{"formula": "W", "sg": "Im-3m", "case": "neutral vacancy, 32-atom host supercell, chemical potentials taken from the elemental phases", "observed": "W (bcc, Im-3m): vacancy formation energy = 3.95 eV", "xc": "revTPSS", "remark": "doubtful: it includes the strain energy of another functional's geometry", "formation energy [eV]": 4.12}
{"formula": "CuLiH2 (110) surface", "sg": "I-42d", "case": "7.5 Å slab", "xc": "PBE+D3(BJ)", "ionization potential [eV]": 4.21}
{"formula": "NiPt", "sg": "P-6m2", "case": "(11-20) surface, 5.4 Å film", "xc": "r2SCAN", "work function [eV]": 4.94}
{"formula": "In4PAs3", "sg": "R3m", "case": "neutral arsenic vacancy (site 3 of 3), 32-atom host supercell, chemical potentials taken from the elemental phases", "xc": "revTPSS", "remark": "doubtful: it includes the strain energy of another functional's geometry", "formation energy [eV]": 2.33}
{"formula": "AlGa2InAs4 (11-20) surface", "sg": "R3m", "case": "6.2 Å slab", "xc": "PBE", "surface energy [J/m2]": 0.57}
{"formula": "cubic GaSb", "case": "neutral antimony on the gallium site, simulation box of 32 atoms", "xc": "PBE0", "largest spin moment on one atom [μB]": 0.000}
{"formula": "CuAu-type GaInAs2", "case": "neutral gallium interstitial, 32-atom host supercell, chemical potentials taken from the elemental phases", "xc": "PBE+D3(BJ)", "remark": "doubtful: it includes the strain energy of another functional's geometry", "formation energy [eV]": 2.21}
{"formula": "TiVHf2Si4", "sg": "Pm", "xc": "PBEsol", "lattice constant a [Å]": 5.052, "lattice constant b [Å]": 3.683, "lattice constant c [Å]": 6.577}
{"formula": "MnLaSi2 (001) surface", "sg": "Cmcm", "case": "4.0 Å slab", "xc": "PBE", "density of states within about 0.2 eV of the Fermi level [states/eV per atom]": 0.645, "spin polarisation near the Fermi level [%]": -14.00, "largest spin moment on one atom [μB]": 3.175}
{"formula": "ZrHfGe2O8", "sg": "I-4m2", "case": "neutral germanium vacancy (site 2 of 2), simulation box of 36 atoms", "xc": "PBE", "net spin moment of the cell [μB]": 4, "largest spin moment on one atom [μB]": 0.501}
{"formula": "PbBr2", "sg": "Cmce", "case": "sheet, 2 layers", "observed": "bulk PbBr2 (Pnma): optical gap = 3.97 eV (8 K, polarized reflectance)", "xc": "HSE06@PBE", "theoretical smallest direct gap [eV]": 3.631}
{"formula": "TiO", "case": "(11-20) thin film, approximately 8 Å thick, with Sn on the outermost Ti sites", "xc": "PBEsol", "work function [eV]": 3.81}
{"formula": "Sc8Te", "sg": "P-62m", "xc": "r2SCAN", "density [g/cm³]": 3.676, "mean distance to the nearest neighbour [Å]": 3.055, "lattice constant a [Å]": 8.473, "lattice constant c [Å]": 3.540, "mean distance from Sc to its 11 nearest neighbours [Å]": 3.267}
{"formula": "Cd3SeTe2", "sg": "P3m1", "case": "iodine-on-selenium substitution (site 1 of 2), 1 out of 6", "xc": "PBE", "remark": "doubtful: it includes the strain energy of another functional's geometry", "substitution energy [eV]": 0.54}
{"formula": "delta-SnAu (10-10) surface", "case": "3.8 Å slab", "xc": "r²SCAN+D3(BJ)-ATM", "density of states within about 0.2 eV of the Fermi level [states/eV per atom]": 0.633}
{"formula": "Ga6P5N", "sg": "Cm", "xc": "r2SCAN", "highest zone-centre vibration of the computed cell [cm⁻¹]": 627.2, "energy of mixing from GaP and GaN in the R-3m structure [meV/atom]": 25.04}